Simulation summary

1. antifluorite Li2Te (Fm-3m): vdW-DF-cx formation energy -1.03 eV atom⁻¹; vs lab value: formation enthalpy -355.64 kJ/mol (298.15 K)
2. half-Heusler HfPtSn: revPBE+D3 formation energy -0.91 eV atom⁻¹
3. B2 ScIr: r2SCAN+D4 formation energy -1.14 eV atom⁻¹; vs lab value: formation enthalpy -180 kJ/mol, or -0.93 eV per atom (give or take 0.031, by direct synthesis calorimetry)
4. Ba2BiInS5 (Cmc21): rVV10 formation energy -1.36 eV atom⁻¹
5. Ba6Ge25 (P4132): BLYP formation energy -0.27 eV atom⁻¹
6. Tl2Hg3S4 (C2/c): BEEF-vdW (remark: it relaxed far from the starting structure) formation energy -0.18 eV atom⁻¹
7. Cd4As2I3 (Pa-3): r2SCAN+D3 formation energy -0.45 eV atom⁻¹
8. orthorhombic CrAs: revPBE+D3 formation energy -0.27 eV atom⁻¹
9. AlB2-type UB2: BEEF-vdW formation energy -0.61 eV atom⁻¹; vs lab value: formation enthalpy -164.5 kJ/mol (298 K)
10. low-temperature argyrodite Ag8SnSe6: LAK (remark: it relaxed far from the starting structure) formation energy -0.27 eV atom⁻¹; vs lab value: formation enthalpy -320.4 kJ/mol (298 K, EMF)
11. Ni3Sn-type Mg3Cd: r2SCAN meta-GGA formation energy -0.08 eV atom⁻¹; vs lab value: formation enthalpy -22.6 kJ/mol for Mg3Cd (DO19)
12. tetragonal KO2 (I4/mmm): r2SCAN+D4 formation energy -0.97 eV atom⁻¹; vs lab value: formation enthalpy -284.51 kJ/mol (single crystal, 298.15 K, solution calorimetry)
13. α-P4S3 (Pnma): HSE06 hybrid DFT (remark: it relaxed far from the starting structure) formation energy -0.18 eV atom⁻¹; vs lab value: formation enthalpy -53.5 kcal/mol (298 K)
14. cubic CoSe2: AM05 formation energy -0.34 eV atom⁻¹; vs lab value: formation enthalpy -0.32 eV/atom (298.15 K, from cell measurements at 343 to 431 K, electrochemical cell)
15. corundum-type Mg4Ta2O9: r2SCANh formation energy -3.11 eV atom⁻¹
16. lillianite Pb3Bi2S6: r2SCANh (remark: it relaxed far from the starting structure) formation energy -0.54 eV atom⁻¹
17. BeBr2 (Ibam): r2SCAN-L formation energy -1.09 eV atom⁻¹; vs lab value: formation enthalpy -353.5 kJ/mol (298.15 K)
18. Ag6Mo10O33 (P-1): r2SCAN meta-GGA formation energy -1.74 eV atom⁻¹
19. EuCd2P2 (P-3m1): revPBE+D3 formation energy -0.62 eV atom⁻¹
20. ZnCr2O4 (Fd-3m): optB88-vdW formation energy -2.12 eV atom⁻¹; vs lab value: formation enthalpy -2.279 eV/atom (third-law analysis of published high-temperature equilibria)
21. alpha-GaN: SCAN formation energy -0.59 eV atom⁻¹; vs lab value: formation enthalpy -37.7 kcal/mol (standard heat of formation extracted from N2 equilibrium pressure curve, equilibrium N2 pressure)
22. rutile-type RuO2: vdW-DF3-opt2 formation energy -1.22 eV atom⁻¹; vs lab value: formation enthalpy -72.8 kcal/mol (298 K)
23. YMnO3 (P63cm): HSE06 hybrid DFT formation energy -2.87 eV atom⁻¹
24. Zn3P2S8 (P-4n2): PBE0 formation energy -0.57 eV atom⁻¹
25. RbSn2Br5 (I4/mcm): r2SCAN+D4 formation energy -1.16 eV atom⁻¹
26. Pt2B (P63/mmc): MACE-MPA-0 (a learned potential that was trained on PBE), at its own relaxed structure and not DFT's formation energy -0.20 eV atom⁻¹
27. KY(TeO3)2 (Pnma): r2SCAN meta-GGA formation energy -2.04 eV atom⁻¹
28. Cr2N (P-31m): r2SCAN0 formation energy -0.29 eV atom⁻¹; vs lab value: formation enthalpy -126 kJ/mol (298 K)
29. L12 YPd3 (Pm-3m): rVV10 formation energy -0.87 eV atom⁻¹; vs lab value: formation enthalpy -316 kJ/mol (direct synthesis calorimetry)
30. tetragonal scheelite BiVO4 (I41/a): r2SCAN, corrected for spin-orbit coupling formation energy -2.02 eV atom⁻¹
31. spinel Yb2CdS4: revTPSS formation energy -1.45 eV atom⁻¹
32. Th7Rh3 (P63mc): r2SCAN, corrected for spin-orbit coupling formation energy -0.62 eV atom⁻¹; vs lab value: formation enthalpy -757.3 kJ/mol (hexagonal, 298 K)